Simulation summary

- MgAl2O4 (space group I41/amd): GGA-PBE lattice parameter a 5.774 Å, cell length c 8.165 Å
- MnCoP (space group Pnma): GGA-PBEsol lattice parameter a 5.773 Å, unit cell dimension b 3.413 Å, cell length c 6.596 Å, crystallographic density Dx 7.403 g/cm3, average distance from each atom to its closest neighbor 2.230 Å, avg. distance from Mn to its 13 NNs 2.599 Å; vs experimental value: a = 5.96, b = 3.49, c = 6.717 Å (diffraction, on the paper's own axes)
- ordered Hf₀.₅Zr₀.₅N (space group C2/m), C incorporated on the N sublattice (C_N) (next to 2 Hf and 4 Zr), dopant: C, 6.25%: r²SCAN lattice parameter a 10.67 Å, unit cell dimension b 3.216 Å, cell length c 5.612 Å, average bond length at the dopant site (6 nearest neighbors) 2.260 Å, relative change in volume per atom 0.557 %
- Ga4AlB3N8 (space group Pmm2), Cd substituting for Ga (site 2 of 3), 1 in 8: GGA-PBE lattice parameter a 2.939 Å, unit cell dimension b 5.906 Å, cell length c 8.733 Å, average bond length at the dopant site (4 nearest neighbors) 2.112 Å, relative change in volume per atom 2.500 %
- MgCdZn2O4 (space group Amm2), Ag substituting for Cd, 25% Ag: GGA-PBE lattice parameter a 3.317 Å, unit cell dimension b 7.988 Å, cell length c 8.391 Å, average bond length at the dopant site (4 nearest neighbors) 2.235 Å, relative change in volume per atom -0.343 %
- cubic V₃Si: r²SCAN lattice parameter a 4.682 Å; vs experimental value: a = 4.71 Å
- Si4Ge3Sn (space group Pm): GGA-PBE lattice parameter a 6.639 Å, unit cell dimension b 4.027 Å, cell length c 7.004 Å, conventional unit-cell parameter β 90.03 deg
- InGaO3 (space group R32), N substituting for O (next to 2 Ga and 2 In), 16.7% N: GGA-PBEsol lattice parameter a 5.311 Å, cell length c 13.90 Å, average bond length at the dopant site (4 nearest neighbors) 2.107 Å, relative change in volume per atom 1.687 %
- LaBC (space group I4mm), Ba substituting for La, 1 in 8: r²SCAN lattice parameter a 4.099 Å, cell length c 6.950 Å, average bond length at the dopant site (10 nearest neighbors) 3.070 Å, relative change in volume per atom 2.279 %
- Y₃SiN₄Br (space group P4̄3m), In incorporated on the Y sublattice (In_Y), 1-in-12 replacement: GGA-PBE lattice parameter a 5.246 Å, average bond length at the dopant site (6 nearest neighbors) 2.519 Å, relative change in volume per atom -0.009 %
- In4GaSb5 (space group R3m): GGA-PBE lattice parameter a 4.636 Å, cell length c 56.78 Å
- TiMoSeTe₃ (space group P3m1), P incorporated on the Se sublattice (P_Se), 1-in-4 replacement: rev-vdW-DF2 lattice parameter a 3.557 Å, cell length c 13.57 Å, average bond length at the dopant site (3 nearest neighbors) 2.431 Å, relative change in volume per atom -0.721 %
- Si₃CGe₂ (space group I4̄m2): GGA-PBE lattice parameter a 3.655 Å, cell length c 15.80 Å, crystallographic density Dx 3.800 g/cm3, average distance from each atom to its closest neighbor 2.212 Å, shortest nearest-neighbor distance 2.077 Å
- NbWS₄ (space group Pm): PBE+D3(BJ) lattice parameter a 5.610 Å, unit cell dimension b 3.231 Å, cell length c 6.173 Å, crystallographic density Dx 6.306 g/cm3, average distance from each atom to its closest neighbor 2.417 Å, avg. distance from S to its 3 NNs 2.432 Å
- Bi₂O₂Se (space group I4/mmm), I incorporated on the Se sublattice (I_Se), 1-in-5 replacement: GGA-PBEsol lattice parameter a 3.903 Å, cell length c 12.34 Å, average bond length at the dopant site (20 nearest neighbors) 3.590 Å, relative change in volume per atom 3.072 %
- In₃As₂Sb (space group P3m1), Si incorporated on the Sb sublattice (Si_Sb), 1-in-4 replacement: r²SCAN lattice parameter a 4.378 Å, cell length c 10.83 Å, average bond length at the dopant site (4 nearest neighbors) 2.579 Å, relative change in volume per atom -2.456 %